crystal, symmetry, case, theory, formation energy [eV per atom], expt.
LiGdHg7Zn7Se8S8, "Cm, No. 8", -, r2SCAN+rVV10, -0.7, -
GeSi7, P63mc, -, HSE06, 0.0, -
alpha-Ga4GeO8, C2/m, -, r2SCAN, -2.0, -
Zr4Fe6AlSi, "P-3m1, No. 164", -, r2SCAN, -0.4, -
Ta5NbC6, "C2/m, No. 12", -, r2SCAN, -0.7, -
InP3, R-3m, -, r2SCAN+rVV10, -0.1, -
CsNaLiCuTe2, "P-4m2, No. 115", -, HSE06+D3, -0.9, -
LiPt2Cu3, "Pmmm, No. 47", -, r2SCAN, -0.3, -
Hf2B2O7, P41212, -, r2SCAN, -3.1, -
ZnGa2SiAs4, "I-42m, No. 121", -, HSE06, -0.4, -
TaMoTe2S2, R-3m, -, optB86b-vdW, -0.7, -
MgIrCu, Imma, -, PBEsol, -0.2, -
CaMgAsN3, "Cc, No. 9", -, HSE06, -0.6, -
Cd30SnSe21S11, "Cm, No. 8", -, r2SCAN+rVV10, -0.7, -
Mg3Hg2Se5, "I-4m2, No. 119", -, r2SCAN+rVV10, -1.0, -
BaSnF4, "P4/nmm, No. 129", -, r2SCAN+rVV10, -3.4, -
Cs2BaIn4B4N4, "P-6m2, No. 187", -, r2SCAN+rVV10, -0.9, -
Sr3PbO4, "R3m, No. 160", -, HSEsol, -2.4, -
Cs24Th11PoSe36, "Cm, No. 8", -, HSEsol, -1.7, -
K2CuV2O8, "P21, No. 4", -, r2SCAN+U, -1.9, -
InAsO4, "Pnma, No. 62", no spin, r2SCAN+rVV10, -1.6, "InAsO4 (phase not stated): formation enthalpy = -233.8 kcal/mol, or -1.69 eV/atom (298 K)"
As2Se3, "P-1, No. 2", -, r2SCAN+D4, -0.1, "As2Se3 (P21/c): formation enthalpy = -85.9 kJ/mol (at 298 K, by fluorine combustion calorimetry)"
TlZn8Co15S32, C2/m, no spin, r2SCAN, -0.6, -
Ho2W3O12, "R-3c, No. 167", -, r2SCAN, -2.9, -